Calculated properties

Task: estimate the PET-OMat-S+D3(BJ) (machine-learned potential) result for HgAg2SiS3Te in Cm.
Answer: volume per atom 23.6 Å^3/atom

Q: What does PBEsol give for CaTi2InGa3 in Fmm2?
A: The volume per atom is 18.3 Å^3/atom.

Task: estimate the PBEsol result for Ru5Ir6Co in Immm.
Answer: volume per atom 13.4 Å^3/atom

Task: estimate the PBEsol result for V2Pd3 in I4/mmm.
Answer: volume per atom 13.8 Å^3/atom

Q: What does HSE06 give for potassium rhodium selenide (KRhSe2) in C2/m?
A: The volume per atom is 23.0 Å^3/atom.

Q: What does HSE06 give for LaTaN2O in Pbcm?
A: The volume per atom is 13.1 Å^3/atom.

Q: What does mBEEF give for Y2TeSe2 in C2/m?
A: The volume per atom is 31.7 Å^3/atom.

Q: What does PBEsol give for Sc5CN4 in I4/m?
A: The volume per atom is 11.4 Å^3/atom.

Task: estimate the r2SCAN result for Au3Zn7Cu intermetallic in Cm.
Answer: volume per atom 14.6 Å^3/atom

Experiment gives KZnSb (P63/mmc) a volume of 31.24 Å³/atom (diffraction).
Task: estimate the LDA result for potassium zinc antimonide (KZnSb) in P-6m2.
Answer: volume per atom 29.3 Å^3/atom

Task: estimate the SevenNet-0 (machine-learned potential) result for Ce4B3C5 in Pmm2.
Answer: volume per atom 13.1 Å^3/atom

Task: estimate the r2SCAN result for LaNi4In6 intermetallic in I-42m.
Answer: volume per atom 19.6 Å^3/atom

Task: estimate the EAM (force field) result for Pt4Ag intermetallic in C2/m.
Answer: volume per atom 15.2 Å^3/atom

Task: estimate the HSE12+SOC result for LuHf2In5 intermetallic in Cmmm.
Answer: volume per atom 22.6 Å^3/atom

Q: What does rVV10 give for tin tungsten molybdenum sulfide (Sn2WMo2S10) in Cm?
A: The volume per atom is 21.1 Å^3/atom.

Task: estimate the PBEsol result for HfCo6Zn5 in Cmmm.
Answer: volume per atom 11.8 Å^3/atom

Task: estimate the PBEsol result for thallium indium iodide (Tl4InI5) in Immm.
Answer: volume per atom 40.5 Å^3/atom

Q: What does SevenNet-l3i5 (machine-learned potential) give for Heusler Co2TiGe?
A: The volume per atom is 12.5 Å^3/atom.

Task: estimate the PET-OMat-S (machine-learned potential) result for Ga3InAs2P2 in Pmm2.
Answer: volume per atom 23.6 Å^3/atom

Task: estimate the r2SCAN result for BaMgBi2 intermetallic in P4/nmm.
Answer: volume per atom 34.6 Å^3/atom

Measurements on Rb2NaMnF6 (I4/mmm) find a volume of 15.15 Å³/atom (diffraction).
Q: What does PBEsol give for rubidium sodium manganese fluoride (Rb2NaMnF6) in I4/mmm?
A: The volume per atom is 15.1 Å^3/atom.

Q: What does r2SCAN give for Ca5Zn4Ga intermetallic in P4/mmm?
A: The volume per atom is 24.4 Å^3/atom.

Q: What does PBEsol give for Bi2CoSc3Zr2Hf in Amm2?
A: The volume per atom is 21.3 Å^3/atom.

Q: What does r2SCAN give for Sn4Pb4Se5STe2 in Fmm2?
A: The volume per atom is 29.5 Å^3/atom.